First-principles data

chalcopyrite-type ZnGeP₂, on the r2SCAN structure / G0W0 from PBE / theoretical band gap 1.85 eV; vs observed: band gap 2.0 eV (single crystal, absorption edge and electroreflectance)
Tl₂TeI₆ (space group No. 14) / DFT (r2SCAN) / theoretical band gap 1.83 eV; vs observed: optical gap 1.47 eV (optical)
rocksalt AgCl (space group No. 225) / r2SCAN, at 300 K with vibrations / mean atomic volume 21.9 A^3/atom; vs observed: volume 21.33 Å³/atom (diffraction)
ZnBa₂Si₂O₇ (space group No. 15) / HSEsol / static relative permittivity 9.0; vs observed: static permittivity 8.09 (polycrystal, microwave measurement at 12.5 GHz)
MgCr2O4 (space group Cmcm) / r2SCAN+D3 / mean atomic volume 9.2 A^3/atom; vs observed: MgCr2O4 (Fd-3m): volume 10.32 Å³/atom (293 K, diffraction)
GdPt (space group Pnma) / DFT (PBEsol) / mean atomic volume 21.9 A^3/atom; vs observed: volume 22.25 Å³/atom (diffraction)
L12 Al₃U / HSE06+D3 / E_form -0.35 eV/atom; vs observed: formation enthalpy -114.3 kJ/mol
KOs2O6 (space group Fd-3m) / revTPSS / E_form -1.10 eV/atom